DFT results

With r2SCAN+rVV10, from the Fermi surface, we obtain for Li3Sn4Se8 (C2/m, monoclinic) a mean plasma frequency of 3.14 eV.
With r2SCAN, from the Fermi surface, we obtain for Ba2Ni3N2 (Aea2, orthorhombic) a mean plasma frequency of 2.13 eV.
Calculations on Y2ZnTe (Cmcm, orthorhombic) with r2SCAN, from the Fermi surface yield a mean plasma frequency of 2.78 eV.
Calculations on CaIrSn (Pnma, orthorhombic) with r2SCAN+rVV10, from the Fermi surface yield a mean plasma frequency of 3.98 eV.
With r2SCAN+rVV10, from the Fermi surface, we obtain for Sc3Ni2 (P4/mbm) a mean plasma frequency of 2.61 eV.
With r2SCAN+rVV10, from the Fermi surface, we obtain for La3Ti4O12 (Amm2) a mean plasma frequency of 2.07 eV.
With r2SCAN, from the Fermi surface, we obtain for Co7Al3 (P4/mmm, tetragonal) a mean plasma frequency of 4.16 eV.
Calculations on Pt5ZnP (P4/mmm, tetragonal) with r2SCAN, from the Fermi surface yield a mean plasma frequency of 4.31 eV.
With r2SCAN+rVV10, from the Fermi surface, we obtain for InSn2S4 (C2/m, monoclinic) a mean plasma frequency of 2.37 eV.
Calculations on B19 MoRh (Pmma, orthorhombic) with r2SCAN, from the Fermi surface yield a mean plasma frequency of 6.96 eV.
With r2SCAN, from the Fermi surface, we obtain for Sc3Cu2Ga (P-3m1, trigonal) a mean plasma frequency of 3.69 eV.
Calculations on CaPtCd2 (Pnma, orthorhombic) with r2SCAN, from the Fermi surface yield a mean plasma frequency of 3.88 eV.
Calculations on HfZrN2 (R-3m) with r2SCAN, from the Fermi surface yield a mean plasma frequency of 7.79 eV.
Calculations on Ag2TeS2 (C2/m, monoclinic) with r2SCAN+rVV10, from the Fermi surface yield a mean plasma frequency of 2.63 eV.
With r2SCAN, from the Fermi surface, we obtain for CaNiIn2 (Cmcm, orthorhombic) a mean plasma frequency of 4.57 eV.
Calculations on TaNi7 (I4/mmm, tetragonal) with r2SCAN, from the Fermi surface yield a mean plasma frequency of 2.91 eV.
Calculations on Zr4RuPd (P4/mmm, tetragonal) with r2SCAN, from the Fermi surface yield a mean plasma frequency of 4.04 eV.
With r2SCAN, from the Fermi surface, we obtain for GeNb5Se8 (C2/m, monoclinic) a mean plasma frequency of 1.72 eV.
With r2SCAN, from the Fermi surface, we obtain for Hf2Se (P63/mmc, hexagonal) a mean plasma frequency of 2.24 eV.
With r2SCAN+rVV10, from the Fermi surface, we obtain for In3SbTe2 (Immm, orthorhombic) a mean plasma frequency of 5.82 eV.
Calculations on Ti4Re3Ni (P4/mmm) with r2SCAN, from the Fermi surface yield a mean plasma frequency of 4.60 eV.
With r2SCAN, from the Fermi surface, we obtain for ordered YSe0.75S0.25 (I4/mmm, tetragonal) a mean plasma frequency of 5.68 eV.
With r2SCAN, from the Fermi surface, we obtain for δ-TaN a mean plasma frequency of 10.51 eV.
With r2SCAN+rVV10, from the Fermi surface, we obtain for LiTa2Se4 (Pnnm, orthorhombic) a mean plasma frequency of 2.54 eV.
Calculations on Nb6Mo5Pt (Immm) with r2SCAN, from the Fermi surface yield a mean plasma frequency of 4.55 eV.
With r2SCAN, from the Fermi surface, we obtain for Pt3Si2 (Cmcm, orthorhombic) a mean plasma frequency of 5.57 eV.
Calculations on Ti2GaC MAX phase (P63/mmc, hexagonal) with r2SCAN, from the Fermi surface yield a mean plasma frequency of 3.88 eV.
With r2SCAN, from the Fermi surface, we obtain for 3R-NbSe2 (R3m) a mean plasma frequency of 2.77 eV. Experimentally, NbSe2 (P63/mmc) has a plasma energy of 1.21 eV (along c, from the integrated optical conductivity, on a single crystal).
With r2SCAN, from the Fermi surface, we obtain for Mg3Ni4Al2 (P-3m1, trigonal) a mean plasma frequency of 4.54 eV.
With r2SCAN+rVV10, from the Fermi surface, we obtain for Sr2Pd (Pnma, orthorhombic) a mean plasma frequency of 2.13 eV.
With r2SCAN, from the Fermi surface, we obtain for Rh2SnSi (Pmmn) a mean plasma frequency of 5.43 eV.
Calculations on Zr4Co2N (Fd-3m, cubic) with r2SCAN, from the Fermi surface yield a mean plasma frequency of 1.04 eV.